First-principles data

tetragonal zirconium dioxide, (100) surface plane, 10.7 Å film
functional: PBE
calculated E<sub>gap</sub>: 3.44 eV
measured: bulk ZrO2 (tetragonal, P42/nmc): band gap 5.8 eV

Ti<sub>2</sub>GeNiSi<sub>2</sub> in No. 5
functional: PBEsol
calculated E<sub>gap</sub>: 0.00 eV

Pb6SnGeI16, sheet
functional: GLLB-SC
calculated E<sub>gap</sub>: 3.43 eV

L12 AgPt3 in Pm-3m, (111) surface, 9.1 Å film
functional: RPBE
calculated E<sub>gap</sub>: 0.00 eV

TiMoSi<sub>2</sub> in No. 44, (100) surface plane, 7.7 Å film
functional: PBEsol
calculated E<sub>gap</sub>: 0.00 eV

GeSSe in No. 156, 2D form, 2 layers
functional: PBEsol+D3
calculated E<sub>gap</sub>: 0.00 eV

lautite (CuAsS), (001) surface plane, 8.1 Å film
functional: rSCAN
calculated E<sub>gap</sub>: 0.00 eV

ordered Al<sub>0.375</sub>In<sub>0.375</sub>Ga<sub>0.25</sub>N in No. 8
functional: revPBE+D3(BJ)
calculated E<sub>gap</sub>: 1.38 eV

KLi4TaO5 in P-1
functional: HSE06
calculated E<sub>gap</sub>: 6.22 eV

ordered GaSe<sub>0.5</sub>S<sub>0.5</sub> in No. 164, 2D form, 1 layer
functional: PBEsol+D3(BJ)
calculated E<sub>gap</sub>: 2.35 eV

theta-Al2O3 in C2/m
functional: AM05
calculated E<sub>gap</sub>: 4.55 eV
measured: band gap 7.4 eV (θ)

orthorhombic MgSiN2 in Pna21, (100) surface, 7.9 Å film
functional: AM05
calculated E<sub>gap</sub>: 2.28 eV
measured: bulk MgSiN2 (Pna21): band gap 5.6 eV (X-ray emission and absorption)

ordered Au<sub>5</sub>Sb<sub>0.5</sub>As<sub>0.5</sub> in No. 155
functional: PBEsol
calculated E<sub>gap</sub>: 0.00 eV

ordered Na<sub>0.5</sub>Li<sub>0.5</sub>Ta<sub>0.5</sub>Nb<sub>0.5</sub>O<sub>3</sub> in No. 146
functional: PBE0@PBE
calculated E<sub>gap</sub>: 6.87 eV

beta-alane
functional: HSE06@PBE
calculated E<sub>gap</sub>: 4.19 eV
measured: AlH3 (R-3c): optical gap 3.72 eV (powder, UV-vis diffuse reflectance absorption edge)

hexagonal diamond (carbon), (0001) surface plane, 8.3 Å film, hydrogen-capped
functional: PBEsol
calculated E<sub>gap</sub>: 2.53 eV
measured: bulk C (phase not stated): band gap 5.4 eV